Simulation summary

Experiment gives CdS (P63mc) a zone-centre LO phonon of 306 cm⁻¹ (wurtzite). According to PBE0, wurtzite CdS [P6_3mc] has a highest zone-center phonon frequency with LO-TO splitting of 299 1/cm.
In experiments on Bi4Ge3O12 (I-43d), the static permittivity is 16.4 (single crystal, dielectric measurement versus frequency). At the DFT (PBEsol) level, BGO (Bi4Ge3O12) shows a static k value of 17.
In experiments on ErFeO3 (Pnma), the volume is 11.15 Å³/atom (diffraction). At the revPBE+D3 level, perovskite ErFeO3 shows a cell volume per atom of 11 Å3/atom.
According to DFT (PBE), Fe2P [P-62m] has a second-order elastic constant C33 of 308 GPa, a second-order elastic constant C44 of 105 GPa and a second-order elastic constant C66 of 97.7 GPa.
Measurements on Ti3O5(OH)2 (C2/m) find a volume of 11.31 Å³/atom (300 K, diffraction). According to DFT (PBEsol), monoclinic Ti3O5(OH)2 [C2/m] has a cell volume per atom of 11 Å3/atom.
According to optB88-vdW, rhombohedral Bi2MnTe4 [R-3m] has a shear modulus (isotropic average) of 17.6 GPa, an orientation-averaged Young's modulus of 44.7 GPa, a ν (polycrystalline) of 0.267, a second-order elastic constant C11 of 64.0 GPa, a second-order elastic constant C12 of 22.8 GPa and a second-order elastic constant C13 of 21.4 GPa.
At the B3LYP level, KClO4 [Pnma] shows a high-frequency dielectric constant of 2.07.
According to r2SCANh, hexagonal Re2C [P6_3/mmc] has a shear modulus (isotropic average) of 297 GPa, an orientation-averaged Young's modulus of 729 GPa, a ν (polycrystalline) of 0.225, a second-order elastic constant C11 of 800 GPa, a second-order elastic constant C12 of 240 GPa and a second-order elastic constant C13 of 217 GPa.
At the SCAN level, monoclinic P2Se5 [P2_1/c] shows a length of lattice vector a of 7.007 Å, a lattice constant b of 20.972 Å, a cell parameter along the c axis of 5.920 Å and a lattice angle β of 114.10 degrees.
Measurements on Os (P63/mmc) find a volume of 13.98 Å³/atom (diffraction). At the revTPSS level, hexagonal Os [P6_3/mmc] shows a cell volume per atom of 14 Å3/atom.
Measurements on YB4 (P4/mbm) find a formation enthalpy of -261.7 kJ/mol (UB4 type, 298 K, reaction calorimetry with Pt). According to rev-vdW-DF2, tetragonal YB4 [P4/mbm] has a ΔEf of -0.6 eV per atom.
At the vdW-DF-cx level, Cr3Si-type Mo3Al shows a cell volume per atom of 15 Å3/atom.
According to rVV10, hexagonal Laves phase ScOs2 has a cell volume per atom of 17 Å3/atom.
According to HSE06 with spin-orbit coupling, orthorhombic Cs2Ba3(P2O7)2 [P2_12_12_1] (on the r2SCAN structure) has a theoretical band gap of 6.6 eV.
Measurements on SbSBr (Pnma) find an optical gap of 2.2 eV (approximate, light absorption). According to HSEsol, orthorhombic SbSBr [Pnma] has a theoretical band gap of 2.4 eV.
Experimentally, NiS2 (Pa-3) has a = 5.67 Å (pyrite type). At the PBE+D3 level, pyrite-type NiS2 (remark: D3 may have made this false) shows a length of lattice vector a of 5.559 Å.